DFT results

| formula | space group | experimental value | theory | remark | ΔEf [eV per atom] |
|---|---|---|---|---|---|
| Cd4La3YPd8 | R-3m | - | PBEsol | - | -0.64 |
| Cs2BaO2 | P-1 | - | SCAN+rVV10 | doubtful: it includes the strain energy of another functional's geometry | -1.81 |
| tetragonal gold copper germanide Au4Cu4Ge | I4/mmm, no. 139 | - | r2SCAN | - | 0.06 |
| orthorhombic HNiS2 | Pmn21, no. 31 | - | RPA@r²SCAN | - | -0.32 |
| Mn4C3O | Cmmm | - | PBEsol | - | -0.19 |
| Cd2Mg5S7 | R3m | - | MACE-MPA-0 (machine-learned potential) | - | -1.19 |
| hexagonal thallium copper selenide TlCuSe | P63/mmc, no. 194 | TlCuSe (P4/nmm): formation enthalpy -81.37 kJ/mol (298 K, EMF of cells with a Cu+ solid electrolyte) | LDA | - | -0.18 |
| rhombohedral Fe3Pb2 intermetallic | R-3m, no. 166 | - | r2SCAN | doubtful: it includes the strain energy of another functional's geometry | 0.30 |
| tetragonal yttrium titanium nitride YTi2N3 | I4/mmm, no. 139 | - | AM05 | doubtful: it includes the strain energy of another functional's geometry | -1.86 |
| monoclinic lanthanum scandium antimonide La5ScSb6 | C2/m, no. 12 | - | r2SCAN | - | -1.43 |
| rhombohedral SnCdSTe | R3m, no. 160 | - | r²SCAN-L | doubtful: it includes the strain energy of another functional's geometry | -0.40 |
| trigonal Mg3Pd4Hg2 intermetallic | P-3m1, no. 164 | - | r²SCAN-L | - | -0.41 |